Calculated properties

Stillinger-Weber (force field) gives Cd2Zn4STe2Se3 (No. 8) an average volume per atom of 25.8 Å³ per atom.
DFT-PBEsol gives In2Ga3As2Bi3 (No. 44) a DOS near EF (about ±0.2 eV) of 0.114 states/eV per atom.
SevenNet-l3i5 (machine-learned potential) predicts that ZnSnGeO5 (No. 15) has an average volume per atom of 13.5 Å³ per atom.
DFT-HSE06 gives In2PSb (Pmc21) a heat of formation of -0.24 eV/atom.
DFT-PBEsol predicts that GdYP2 (R-3m) (+1.2% biaxial strain in the (0001) plane) has a DOS near EF (about ±0.2 eV) of 0.114 states/eV per atom, a spin polarisation near the Fermi level of 18.07 %, a maximum local spin moment of 6.792 Bohr magnetons, an energy difference ΔE with respect to the unstrained lattice of 2.982 meV/atom and a mean in-plane stress σ∥ (positive = tensile) of 1.850 GPa.
DFT-HSE06 predicts that SrAsH (No. 160) (ε_biax = -0.75% in the (0001) plane) has an average volume per atom of 22.2 Å³ per atom.
PBEsol+DMFT gives LaFe2Pb (No. 194) a maximum PM-phase persistent d-shell moment of 1.480 Bohr magnetons, a largest instantaneous d-shell moment m_inst of 2.179 Bohr magnetons and a quasiparticle mass enhancement factor m*/mb of 3.288.
DFT-PBEsol predicts that Co2Ni3Pt5Cu6 (No. 1) (P1 ordering, 47% unlike pairs) has a heat of formation of 0.00 eV/atom.
MACE-MPA-0 (machine-learned potential) gives LaCoIr (No. 74) (P = 10 GPa) an average volume per atom of 16.8 Å³ per atom.
MS1 gives TiNi2Ga (No. 123) (ε_biax = +0.8% in the (001) plane) a DOS near EF (about ±0.2 eV) of 0.727 states/eV per atom, a Fermi-surface average of vF of 2.953 10⁵ m/s, an energy difference ΔE with respect to the unstrained lattice of 0.955 meV/atom and a mean in-plane stress σ∥ (positive = tensile) of 1.569 GPa.
MACE-MPA-0 (machine-learned potential) gives Co4Pd3Ir (Immm) a compression modulus of 198 GPa.
AM05 gives SrZn5Te6 (No. 12) a calculated direct gap Eg,dir of 0.714 eV.
DFT-r2SCAN gives Zr4GeC2Se (No. 187) a DOS near EF (about ±0.2 eV) of 0.357 states/eV per atom, a G_VRH of 103.1 GPa, an E_Hill of 252.8 GPa, an elastic stiffness c11 of 273.4 GPa, an elastic stiffness c12 of 82.72 GPa and an elastic stiffness c13 of 95.14 GPa.
DFT (LDA) gives SrWF6 (No. 225) (relaxed from Fm-3m) an average volume per atom of 19.9 Å³ per atom.
vdW-DF3-opt1 gives TiO (titanium monoxide) (No. 189) (+1.5% biaxial strain in (0001), no Poisson relaxation) a calculated electronic band gap of 0.00 eV.
PET-MAD-S 1.6 (machine-learned potential) gives CdSb2 (No. 98) a minimum optical phonon frequency ω_min at the Γ point (imaginary modes negative) of 39.46 cm^-1.
SCAN gives Ti2SnZrS8 (No. 156) (remark: doubtful: it includes the strain energy of another functional's geometry) a heat of formation of -1.30 eV/atom.
PET-OMat-S+D3(BJ) (machine-learned potential) gives C17H22B10 (P-1) (at 2 GPa) an average volume per atom of 8.1 Å³ per atom. In the lab, C17H22B10 (P-1) at ambient pressure shows a volume of 9.63 Å³/atom (293 K, diffraction).
DFT-r2SCAN predicts that Ti10Mn8FeMo (No. 139) (remark: doubtful: the cells may be in different spin or electronic states, so their differences needn't come from the stated change) has a heat of formation of -0.05 eV/atom.
DFT-HSE06 gives VO (vanadium monoxide) (No. 119) a net magnetic moment μ of 0.00 Bohr magnetons per atom.
DFT-HSE06 predicts that Ba5AuZn4 (No. 123) (uniaxial strain ∥ [100]: -1.5%) has a DOS near EF (about ±0.2 eV) of 0.791 states/eV per atom, an energy difference ΔE with respect to the unstrained lattice of 0.825 meV/atom and a uniaxial tensile stress (negative in compression) of -0.560 GPa.
rVV10 gives C4H15B11Br6Sn (No. 2) a compression modulus of 13 GPa.
vdW-DF-cx predicts that MgTa4InC2 (No. 187) (lattice parameters set to MgZr4InC2 values) has a DOS near EF (about ±0.2 eV) of 0.478 states/eV per atom.
WC gives Ta2CrFeRu2 (No. 12) a DOS near EF (about ±0.2 eV) of 1.057 states/eV per atom, a spin polarisation near the Fermi level of -15.66 % and a maximum local spin moment of 1.799 Bohr magnetons.
LDA+U+SOC gives LaGdNi4Ga2 (No. 187) a net magnetic moment μ of 0.89 Bohr magnetons per atom.
DFT-HSE06 gives Sc3PtMn2 (No. 123) an average volume per atom of 19.5 Å³ per atom.
WC predicts that Rh2CoAl3 (No. 65) has a DOS near EF (about ±0.2 eV) of 0.362 states/eV per atom.
DFT-PBEsol gives CeCo2Al3 (No. 191) (remark: without LO-TO splitting) a highest optical phonon frequency at Γ of 495 cm^-1.
SevenNet-0 (machine-learned potential) predicts that MnBiO (R-3m) has an average volume per atom of 20.3 Å³ per atom.
DFT-HSE06 predicts that C40 titanium disilicide (ε_biax = +1% in the (10-10) plane) has an average volume per atom of 14.1 Å³ per atom. Measurements on unstrained TiSi2 (Fddd) find a volume of 14.14 Å³/atom (diffraction).
r²SCAN+D3(BJ) predicts that C3H6N8 (P-1) has an average volume per atom of 8.3 Å³ per atom. When C3H6N8 (P-1) is measured, the volume is 8.57 Å³/atom (150 K, diffraction).
rVV10 gives C6H10O6 (C2) (at 2 GPa) (remark: doubtful) a harmonic mean of the directional hole effective masses of 2.431 mₑ.